{"compound": "TlInSe", "space_group": "P21/m", "method": "GGA-PBEsol", "theoretical bandgap energy [eV]": 0.0}
{"compound": "monoclinic P₂SiTi", "space_group": "#6", "method": "HSE", "theoretical bandgap energy [eV]": 0.0}
{"compound": "tetragonal TaZr", "space_group": "#129", "system": "keeping the ZrMo lattice", "method": "HSE03", "theoretical bandgap energy [eV]": 0.0}
{"compound": "rhombohedral Al₂GaInN₄", "space_group": "#166", "system": "under an applied pressure of 5 GPa", "method": "DD-RSH-CAM", "theoretical bandgap energy [eV]": 4.1}
{"compound": "monoclinic Mg₂Se₃TeZn₂", "space_group": "#8", "method": "TASK", "theoretical bandgap energy [eV]": 2.6}
{"compound": "tetragonal CsF₄TlZn", "space_group": "#107", "system": "uniaxially strained by +2% along [001]", "method": "GGA-PBEsol", "theoretical bandgap energy [eV]": 4.0}
{"compound": "monoclinic MoSSe", "space_group": "#11", "system": "keeping the SnSSe lattice", "method": "rVV10", "theoretical bandgap energy [eV]": 0.0, "experiment": "MoSSe (Janus 1H monolayer, P3m1): optical gap 1.75 eV (monolayer, 77 K, photoluminescence)"}
{"compound": "AuPbAs", "space_group": "P3m1", "method": "r2SCAN+rVV10", "theoretical bandgap energy [eV]": 0.0}
{"compound": "tetragonal CoW", "space_group": "#123", "method": "GGA-PBEsol", "theoretical bandgap energy [eV]": 0.0}
{"compound": "orthorhombic Cu₂S₃Si", "space_group": "#36", "system": "uniaxially strained by -1% along [100]", "method": "r2SCAN+rVV10", "theoretical bandgap energy [eV]": 1.5, "experiment": "unstrained Cu2S3Si (phase not stated): band gap 2.56 eV"}
{"compound": "tetragonal AgCuSe₄SiZn", "space_group": "#82", "method": "LDA", "theoretical bandgap energy [eV]": 0.2}
{"compound": "rhombohedral ordered In₀.₅Ga₀.₅N", "space_group": "#160", "system": "ε_biax = +2% in the (0001) plane", "method": "HLE17", "theoretical bandgap energy [eV]": 0.6, "experiment": "In0.5Ga0.5N (alloy, wurtzite, P63mc): band gap 1.75 eV (film, 295 K, optical absorption)"}